Calculated properties

SCC-DFTB+LJ (tight binding) predicts that coronene (C24H12) (pressure: 3 GPa) has a calculated minimum vertical band gap of 2.671 eV. Measurements on C24H12 (P21/c) find an optical gap of 2.8 eV (film, 100 nm, electron energy-loss spectroscopy). DFT-PBEsol gives In5AlP4Sb2 (Cm, no. 8) (uniaxial strain ε = +0.5% along [010]) a cell volume per atom of 27 Å³ per atom. HSEsol+SOC predicts that Y4CoCuPd (P2/m, no. 10) has a density of states N(E) averaged over approximately E_F ± 0.4 eV of 0.566 states/eV per atom. DD-r²SCANH gives LaSeCl (Pmmn) a calculated minimum vertical band gap of 3.868 eV.